Computed values

Q: What does DFT (PBEsol) give for FePt2Ni9 (P4/mmm) (remark: doubtful: it includes the strain energy of another functional's geometry)?
A: The formation energy is 0.0 eV per atom.

Q: What does DFT (r2SCAN) give for MgGeN2 (P3m1) (remark: doubtful: it includes the strain energy of another functional's geometry)?
A: The formation energy is -0.5 eV per atom.

Q: What does DFT (PBEsol) give for Cd2SSe (R-3m)?
A: The formation energy is -0.5 eV per atom.

Task: estimate the DFT (PBEsol) result for orthorhombic Ti3ZrSi8 (Pmm2).
Answer: formation energy -0.7 eV per atom

Q: What does DFT (PBE) give for tetragonal Hf2BiNaO6 (P4mm)?
A: The formation energy is -2.6 eV per atom.

Q: What does DFT (LDA) give for cubic ScCs3I6 (Fm-3m) (remark: doubtful: it includes the strain energy of another functional's geometry)?
A: The formation energy is -1.7 eV per atom.

Task: estimate the DFT (LDA) result for rhombohedral Si4C3Ge (R3m).
Answer: formation energy 0.0 eV per atom

Q: What does rSCAN give for hexagonal B2NP (P-6m2) (remark: doubtful: it includes the strain energy of another functional's geometry)?
A: The formation energy is 0.1 eV per atom.

Task: estimate the PET-OMat-S (machine-learned potential) result for trigonal FeSc5N6 (P-3m1).
Answer: formation energy -1.6 eV per atom

Q: What does PET-OMat-S (machine-learned potential) give for SnGeSb4Te8 (P2/m)?
A: The formation energy is 0.0 eV per atom.

Q: What does DFT (PBE) give for GeSbCl (P3m1)?
A: The formation energy is -0.1 eV per atom.

Q: What does PBE+D3(BJ) give for hexagonal ReSSe (P-6m2)?
A: The formation energy is -0.2 eV per atom.

Task: estimate the DFT (LDA) result for orthorhombic TaZrSi4 (Pmma).
Answer: formation energy -0.5 eV per atom

Task: estimate the DFT (PBE) result for TaNb2VO10 (Amm2).
Answer: formation energy -2.6 eV per atom

Q: What does DFT (PBEsol) give for hexagonal SnMg7 (P-6m2)?
A: The formation energy is -0.1 eV per atom.

Q: What does PBE+D4 give for hexagonal Al2NP (P-6m2) (remark: doubtful: it includes the strain energy of another functional's geometry)?
A: The formation energy is 0.1 eV per atom.

Task: estimate the DFT (r2SCAN) result for PbHgS2 (I4/mcm).
Answer: formation energy -0.3 eV per atom

Task: estimate the DFT (PBE) result for PtCuAl2 (P-3m1).
Answer: formation energy -0.4 eV per atom

Task: estimate the DFT (PBE) result for hexagonal Ni6Nb7B8 (P6/m).
Answer: formation energy -0.5 eV per atom

Q: What does AM05 give for monoclinic Ni2Pd2SiGe3 (Pm) (remark: doubtful: it includes the strain energy of another functional's geometry)?
A: The formation energy is -0.5 eV per atom.

Task: estimate the DFT (LDA) result for cubic Ga4Co (Im-3m).
Answer: formation energy -0.1 eV per atom

Q: What does MACE-MPA-0 (machine-learned potential) give for famatinite Cu3SbS4 (I-42m)?
A: The formation energy is -0.2 eV per atom.
When it is measured, the formation enthalpy is -248 kJ/mol (powder, 298 K, EMF).

Task: estimate the PET-OMat-S (machine-learned potential) result for tetragonal Pd2Ni4FeMn (P-4m2).
Answer: formation energy -0.1 eV per atom

Task: estimate the DFT (PBE) result for Ba3HfTi2O9 (Cmmm).
Answer: formation energy -3.2 eV per atom